DFT results

PtNiAl3 in P3m1 | r²SCAN (remark: doubtful: it includes the strain energy of another functional's geometry) | formation energy per atom -0.86 eV atom⁻¹
CuBiSe2 in R3m | AM05 | calculated E_gap 0.00 eV
NaLaTi₂O₆ in P4/mmm, #123 | MACE-MPA-0 (machine-learned potential) | elastic modulus C44 86.46 GPa
Mo₇CrN₈ in Pmm2, #25, -1.2% isotropic strain within the (001) plane | GGA-PBEsol | calculated E_gap 0.00 eV
Ba₂ZrPbO₆ in P4/mmm, #123, -1.5% isotropic strain within the (001) plane | GGA-PBE (remark: doubtful) | E(ε) − E(0) 6.679 meV atom⁻¹
ordered W₀.₅Mo₀.₅Te₀.₅Se₁.₅ in P1, #1, uniaxially strained by -1% along [001] | r2SCAN+rVV10 (remark: doubtful) | m_e* 0.55 m0
AlB5N4P2 in P3m1 | PBE+D3(BJ) | lattice parameter a 2.671 angstrom | unit cell dimension c 20.47 angstrom | ρ 2.612 g cm⁻³ | average distance from each atom to its closest neighbor 1.655 angstrom
In2AlPAs2 in Cm, at 3 GPa | DFT-LDA | distance from In to its farthest first-shell neighbor 2.579 angstrom | volume change -3.899 %
Li₂TaVO₆ in R3, #146, fixed Li₂TaNbO₆ cell | GGA-PBE | average distance from each atom to its closest neighbor 1.869 angstrom | mean V-site bond distance (CN = 6) 1.955 angstrom
Co₂ZrSi₂ in I4/mmm, #139, uniaxially strained by +3% along [001] | GGA-PBE | DOS near E_F (about ±0.2 eV) 0.499 states/eV per atom | E(ε) − E(0) 9.483 meV atom⁻¹ | uniaxial stress (tension positive) 7.590 GPa
Ga3Al4PAs6 in Cm, +1% biaxial strain in the (100) plane | GGA-PBE | volume per atom 23.6 Å³ per atom
SnSrTa2O6 in P4/mmm | GGA-PBEsol | formation energy per atom -2.49 eV atom⁻¹
NaLaScNbO₆ in C2/m, #12, uniaxially strained by +2% along [100] | r²SCAN | lattice parameter a 8.090 angstrom | b-axis length 7.993 angstrom | unit cell dimension c 7.989 angstrom | ρ 5.088 g cm⁻³ | average distance from each atom to its closest neighbor 2.092 angstrom | shortest bond length from Sc to its first coordination sphere 2.071 angstrom
Mg₁₀GeBi in C2, #5, +0.8% isotropic strain within the (001) plane | GGA-PBE | distance from Bi to its farthest first-shell neighbor 3.286 angstrom | ε_zz (z normal to the (001) plane) -0.786 %
Fe5Co3Ni2 in Cmmm, +2% biaxial strain in the (001) plane, other dimensions held | SevenNet-l3i5 (machine-learned potential) | E(ε) − E(0) 14.04 meV atom⁻¹ | mean in-plane normal stress in the tension-positive convention 9.792 GPa
ordered In₀.₈₇₅Al₀.₁₂₅N in Pm, #6 | DFT-LDA (remark: doubtful: it includes the strain energy of another functional's geometry) | formation energy per atom -0.36 eV atom⁻¹
LiMn₂O₄ in Imma, #74 | HSE03 (remark: not the ground state) | magnetic moment per atom 1.00 μ_B/atom
ordered Sr₀.₅Ca₀.₅O in R3̄m, #166, under an applied pressure of 6 GPa | r²SCAN | volume per atom 14.7 Å³ per atom
ordered Ta₀.₇₅Nb₀.₂₅As₀.₇₅P₀.₂₅ in C2, #5, +2.4% isotropic strain within the (001) plane | SCAN | volume per atom 17.3 Å³ per atom
CoIO₄ in Pnma, #62 | r²SCAN | magnetic moment per atom 0.00 μ_B/atom
β-PbF₂ | HSE06@PBE | calculated E_gap 5.69 eV; vs experimental value: band gap 5.0 eV (CaF2 type, approximate)
In₂Au₂O₃S₃ in C2, #5, +1% isotropic strain within the (100) plane | HSE06@PBE | calculated minimum direct band gap 1.507 eV
SnGeSi2O8 in Cmm2, +1.6% biaxial strain in the (100) plane | SevenNet-l3i5 (machine-learned potential) | volume per atom 9.7 Å³ per atom
MoSbF in P6̄m2, #187, fixed MoAsF cell | PBE+D3(BJ) | magnetic moment per atom 0.16 μ_B/atom
ordered Ba₀.₅Sr₀.₅Zr₀.₅Ti₀.₅O₃ in Pmmm, #47 | GGA-PBEsol | volume per atom 13.3 Å³ per atom
AuAgGa₂ in Fm3̄m, #225 | MACE-MPA-0 (machine-learned potential) | formation energy per atom -0.04 eV atom⁻¹
zinc-blende HfC, uniaxially strained by -1.2% along [111] | GGA-PBEsol | calculated minimum direct band gap 0.182 eV
CoNiAu₂Sn₄ in C2/m, #12 | r²SCAN | volume per atom 19.4 Å³ per atom
orthorhombic SmMnO₃ | PBE+U | lattice parameter a 5.940 angstrom | b-axis length 7.574 angstrom | unit cell dimension c 5.417 angstrom; vs experimental value: a = 5.787, b = 7.515, c = 5.365 Å (296 K, diffraction, on the paper's own axes)
InGaAlAs₃ in Imm2, #44 | GGA-PBEsol | volume per atom 24.5 Å³ per atom
Cs3Bi2 in C2/c, -0.5% uniaxial strain along [100] | GGA-PBEsol | lattice parameter a 9.862 angstrom | b-axis length 10.37 angstrom | unit cell dimension c 10.01 angstrom | ρ 5.477 g cm⁻³ | average distance from each atom to its closest neighbor 3.498 angstrom | shortest bond length from Bi to its first coordination sphere 2.939 angstrom; vs experimental value: Cs3Bi2 (C2/c): a = 10.078, b = 10.321, c = 10.145 Å (on the paper's own axes)
Ge5Si3 in Cm | vdW-DF-cx | calculated E_gap 0.44 eV